VHfTa2Si2 (Amm2, orthorhombic), at 6 GPa by PBEsol → density of states within about 0.2 eV of the Fermi energy 0.709 states/eV per atom
PtNi3Si4 (Pm, monoclinic), +1% (001) biaxial strain by SCAN → density of states within about 0.2 eV of the Fermi energy 0.261 states/eV per atom
AgS (C2/c, monoclinic) by PBEsol → density of states within about 0.2 eV of the Fermi energy 0.358 states/eV per atom, mean Fermi velocity ⟨v_F⟩ 6.026 10⁵ m/s
C15 CaAl2 (Fd-3m) by PBEsol → density of states within about 0.2 eV of the Fermi energy 0.469 states/eV per atom, arithmetic mean of the Voigt and Reuss shear moduli 45.00 GPa, Hill-averaged Young's modulus 107.7 GPa, C11 118.0 GPa, C12 29.85 GPa, C44 45.62 GPa [observed: Young's modulus = 85.5 GPa (nanoindentation), C11 = 97 GPa]
Ta (Im-3m) by PBE → density of states within about 0.2 eV of the Fermi energy 1.351 states/eV per atom, mean Fermi velocity ⟨v_F⟩ 5.885 10⁵ m/s, arithmetic mean of the Voigt and Reuss shear moduli 65.37 GPa, Hill-averaged Young's modulus 176.5 GPa, C11 265.6 GPa, C12 161.9 GPa [observed: shear modulus = 68.6 GPa (bcc), Young's modulus = 185.7 GPa (bcc, polycrystal, 298 K), C11 = 260.23 GPa (cubic, single crystal, 298 K), C12 = 161 GPa (bcc, single crystal, 298 K)]
Sn2HgSeTe2 (P-3m1, trigonal) by WC → density of states within about 0.2 eV of the Fermi energy 0.380 states/eV per atom
Fe2IrNi5 (I4/mmm, tetragonal), at 8 GPa by PBE → density of states within about 0.2 eV of the Fermi energy 0.897 states/eV per atom, spin polarization near the Fermi level -34.01 %, highest spin moment of any atom 2.821 Bohr magnetons
WMoN2 (P63/mmc) by r2SCAN → density of states within about 0.2 eV of the Fermi energy 0.327 states/eV per atom
BiSbO2Te2 (Cmmm, orthorhombic), at 1.5 GPa by PBE → density of states within about 0.2 eV of the Fermi energy 0.351 states/eV per atom
HfMo3N4 (P-3m1, trigonal) by PBEsol → density of states within about 0.2 eV of the Fermi energy 0.364 states/eV per atom
TaNi3 (Pmmn) by PBE → density of states within about 0.2 eV of the Fermi energy 0.631 states/eV per atom
VHfS4 (C2/m) by r2SCAN → density of states within about 0.2 eV of the Fermi energy 0.338 states/eV per atom, spin polarization near the Fermi level 89.39 %, highest spin moment of any atom 1.193 Bohr magnetons